Q: What does DFT (PBEsol) give for the (010) face of Co4Ni3Pd in C2/m (6.3 Å slab)?
A: The D(E) averaged from about 0.2 eV below to about 0.2 eV above EF is 1.247 states/eV per atom, the spin polarization P close to the Fermi level is -69.82 % and the largest local magnetic moment (spin contribution) is 1.944 Bohr magnetons.

Task: estimate the hybrid DFT (HSE06) result for the neutral v(Se) defect in AuKSe2 in P4/mbm (32 atoms per supercell).
Answer: calculated width of the largest electronic gap close to EF 0.633 eV and calculated HOMO-LUMO gap 0.633 eV

Task: estimate the HSE06+D3(BJ) result for Se substituting for Te (site 3 of 3) in Hf4S5Te3 in Pm (1 in 6) (remark: doubtful).
Answer: D(E) averaged from about 0.4 eV below to about 0.4 eV above EF 0.085 states/eV per atom

Task: estimate the BLYP result for the Si(O) defect (6-fold site) in hexagonal La2O3 (site fraction 1/18).
Answer: total spin moment per cell 2 Bohr magnetons and largest local magnetic moment (spin contribution) 0.957 Bohr magnetons

Task: estimate the hybrid DFT (HSE06) result for a neutral C interstitial in YZr2Ga9 in P4/mmm (24-atom cell, from the pure elements) (remark: doubtful: it includes the strain energy of another functional's geometry).
Answer: ΔEf 2.0 eV

Task: estimate the hybrid DFT (HSE06) result for the (11-20) face of Ca4LaSr2 in P3m1 (7.8 Å slab).
Answer: vacuum work function 2.6 eV

Task: estimate the PBEsol+DMFT result for the (11-20) face of AlCCr2 in R-3m (4.2 Å slab).
Answer: highest long-lived on-site d-electron moment in the paramagnetic (PM) phase 3.159 Bohr magnetons and largest instantaneous d-electron local moment 3.465 Bohr magnetons

Q: What does hybrid DFT (HSE06) give for Cu7Ni2 in P-31m?
A: The calculated band gap is 0.0 eV.

Q: What does WC give for the (110) face of Mg5NiZn4 in P4/mmm (4.5 Å slab) (remark: doubtful: the cells may differ in a second way, such as a distortion that only some of them made, so their differences needn't come from the stated change)?
A: The vacuum work function is 3.2 eV.

Q: What does DFT (PBEsol) give for the Ti(Hf) defect in CoGe2Hf in P4/nmm (site fraction 1/8)?
A: The energy of substitution is 0.3 eV.

Q: What does hybrid DFT (HSE06) give for the (10-10) face of delafossite O2PdRh (5.2 Å slab)?
A: The calculated band gap is 0.0 eV.
When bulk O2PdRh (R-3m) is measured, the band gap is 0 eV (metallic, no gap).

Q: What does DFT (r2SCAN) give for Fe substituting for Pt in PtAu2 in I4/mmm (1 in 9)?
A: The unit cell dimension a is 2.886 Å, the c lattice constant is 11.99 Å, the ⟨dNN⟩ (dopant site, 12-fold coordination) is 2.814 Å and the relative change in volume per atom is -0.175 %.

Q: What does hybrid DFT (HSE06) give for the (010) face of MoSiTa in Ima2 (9.0 Å slab)?
A: The calculated band gap is 0.0 eV.

Task: estimate the HISS result for the (110) surface of RuFe2Al3 in P4/mmm (6.2 Å film) (remark: doubtful: it includes the strain energy of another functional's geometry).
Answer: surface energy 1.7 J/m^2

Task: estimate the DFT (r2SCAN) result for the Nb(Ga) defect in delafossite CuGaO2 (14.3% Nb doping) (remark: doubtful: differences from other cells or methods may come from unequal k-meshes, smearings or other settings).
Answer: largest local magnetic moment (spin contribution) 1.336 Bohr magnetons

Task: estimate the vdW-DF3-opt2 result for the In(Ga) defect in AgGaSTe in Cc (site fraction 1/8).
Answer: calculated width of the largest electronic gap close to EF 0.427 eV and calculated HOMO-LUMO gap 0.427 eV